According to DFT (PBEsol), monoclinic ordered Ti2Si0.5Sn0.5 (C2/m) (fixed Ti4AlSn cell) has an electron-phonon interaction constant lambda of 0.448 and an electronic MFP λe (T = 300 K) of 3.020 nm.

At the r2SCAN+D3(BJ) level, orthorhombic La2SeO5 (Aem2) shows a volume of 17 A^3/atom.

According to PET-OMat-S (machine-learned potential), AgCuCdGeSe4 (I-4) has a lowest optical-branch frequency at the BZ center (negative for an imaginary mode) of 36.30 1/cm, an isotropic average of the lattice thermal conductivity tensor at 300 K of 1.373 W/m-K, a 300 K lattice thermal conductivity (LTC) transverse to the c axis of 1.463 W/m-K, a κL,c(300 K) of 1.192 W/m-K and a κl,avg (300 K, no isotope scattering) of 1.380 W/m-K.

At the DFT (r2SCAN) level, tetragonal ordered Ba0.5Sr0.5Ga (P4/mmm) shows a volume of 32 A^3/atom.

At the DFT-LDA level, rhombohedral ordered Ga0.4Al0.6As0.8P0.2 (R3m) (remark: doubtful: it includes the strain energy of another functional's geometry) shows a formation energy of -0.4 eV atom⁻¹.

According to DFT (r2SCAN), rhombohedral ordered KSn0.5Ge0.5Br3 (R3) (remark: doubtful: this method may have relaxed the cell to another structure than the given one) has a volume of 38 A^3/atom.

According to WC, hexagonal LaIrAl (P-62m) has a DOS near EF (about ±0.2 eV) of 0.755 states/eV per atom.

According to DFT (r2SCAN), tetragonal Mg3Sc2Rh (P4/mmm) has a volume of 21 A^3/atom.

According to DFT (r2SCAN), NbW3CN3 (P-6m2) has a volume of 10 A^3/atom.

According to hybrid DFT (HSE06), tetragonal Zn2CdAl2 (I4/mmm) (remark: without LO-TO splitting) has a highest-frequency Γ mode without LO–TO splitting of 307 1/cm.

According to DFT-LDA, orthorhombic ordered BaTeSe1.5S0.5 (Fmm2) (remark: doubtful: it includes the strain energy of another functional's geometry) has a BaTeSe2–BaTeS2 mixing energy (P4mm endmembers as reference) of 7.035 meV atom⁻¹.

At the DFT-LDA level, CdI2-type vanadium ditelluride ((0001) in-plane biaxial strain of -3%) (remark: doubtful; without LO-TO splitting) shows a highest-frequency Γ mode without LO–TO splitting of 322 1/cm.

According to PBEsol+D3(BJ), orthorhombic ordered AlAs0.8Sb0.2 (Imm2) has a mh* (harmonic average over directions) of 0.337 mₑ.

According to MACE-MPA-0 (machine-learned potential), MgHgZn3Se5 (R3m) has an elastic constant C44 of 16.41 GPa, an isotropic Poisson ratio (VRH) of 0.327, a polycrystalline longitudinal sound velocity of 3.800 km s⁻¹, a transverse elastic wave velocity in the polycrystal of 1.926 km s⁻¹ and an elastic Debye temperature θD of 217.5 K.

According to M05-2X, tetragonal ordered Mg0.5Hg0.5SiSb2 (I-4) has a calculated smallest valence-to-conduction band gap at the same k-point of 2.720 eV.

According to hybrid DFT (HSE06), hexagonal WRu3 (P63/mmc) has a volume of 14 A^3/atom.

At the GAM level, orthorhombic zirconium germanate (Cmmm) shows a transverse elastic wave velocity in the polycrystal of 4.247 km s⁻¹ and an elastic Debye temperature θD of 622.8 K.

According to DFT (PBEsol), tetragonal ZrVW2 (P4/mmm) has an elastic constant C13 of 160.0 GPa, an elastic constant C33 of 252.3 GPa, an elastic constant C44 of 36.98 GPa, a direction-averaged Drude plasma frequency of 6.934 eV, a ħω_p,ab of 7.416 eV and an intraband plasma energy for polarisation parallel to the c axis of 5.851 eV.

At the DFT (r2SCAN) level, AgIn (Amm2) shows a volume of 22 A^3/atom.

As measured, KNbO3 (R3m) has a highest zone-centre phonon of 600 cm⁻¹ (A1(TO) frequency). At the DFT (r2SCAN) level, rhombohedral potassium niobium oxide (remark: without LO-TO splitting) shows a highest-frequency Γ mode without LO–TO splitting of 591 1/cm.

According to PET-OMAD-S (machine-learned potential), orthorhombic Al3PAs2 (Imm2) (remark: without LO-TO splitting) has a highest-frequency Γ mode without LO–TO splitting of 413 1/cm.

At the DFT (PBEsol) level, GaAlS3 (Cc) (+1% uniaxial strain along [001]) shows a total (electronic + ionic) dielectric constant of 10.

According to DFT-LDA, cubic NbTa2Mo (F-43m) has a volume of 17 A^3/atom.

At the PET-MAD-S 1.6+D3(BJ) (machine-learned potential) level, rhombohedral K3Sc2AlSb3H3 (R3) shows a formation energy of -0.6 eV atom⁻¹.

At the PET-OMat-S (machine-learned potential) level, MoPt4 (I4/m) shows an elastic constant C44 of 136.6 GPa, an isotropic Poisson ratio (VRH) of 0.328, a polycrystalline longitudinal sound velocity of 4.560 km s⁻¹, a transverse elastic wave velocity in the polycrystal of 2.307 km s⁻¹ and an elastic Debye temperature θD of 309.1 K.

As measured, CrSiTe3 (R-3) has a saturation moment per atom of 0.6 μB (layered van der Waals honeycomb, single crystal, 2 K, isothermal magnetization). According to HSE06+D3(BJ), rhombohedral chromium silicon telluride (R-3) has a net magnetic moment μ of 0.6 μB per atom.

At the DFT (PBEsol) level, orthorhombic Hg2ZnSeTe2 (Imm2) (-1.2% [100] uniaxial strain) shows a lowest optical-branch frequency at the BZ center (negative for an imaginary mode) of 17.86 1/cm.

At the DFT (PBEsol) level, orthorhombic GaBNAs (Pmc21) shows a formation energy of -0.2 eV atom⁻¹.

At the PET-OMat-S (machine-learned potential) level, orthorhombic Nb3VSn2 (Amm2) (fixed HfNb3Sn2 cell) (remark: without LO-TO splitting) shows a highest-frequency Γ mode without LO–TO splitting of 198 1/cm.

According to DFT (r2SCAN), tetragonal ordered LiCl0.5I0.5 (I-42d) ((001) in-plane biaxial strain of +3%) has a lowest optical-branch frequency at the BZ center (negative for an imaginary mode) of 63.23 1/cm, a mean high-frequency relative permittivity of 2.790, a mean long-wavelength refractive index of 1.670 and an optical birefringence (extraordinary minus ordinary) of 0.002.

At the PET-OMAD-S (machine-learned potential) level, orthorhombic TiNiSi (remark: without LO-TO splitting) shows a highest-frequency Γ mode without LO–TO splitting of 426 1/cm.

At the DFT (PBEsol) level, tetragonal TlNaCdSnS4 (I-4) shows a mh* (harmonic average over directions) of 1.406 mₑ, a Hill-averaged shear modulus GH of 8.34 GPa, a VRH-averaged elastic modulus E of 22.81 GPa, an elastic constant C11 of 68.04 GPa and an elastic constant C12 of 32.66 GPa.